DFT results

Task: estimate the DFT-PBEsol result for ε-Fe2N-type V2C.
Answer: volume 10.6 Å³/atom
In experiments on V2C (Pbcn), the volume is 10.99 Å³/atom (diffraction).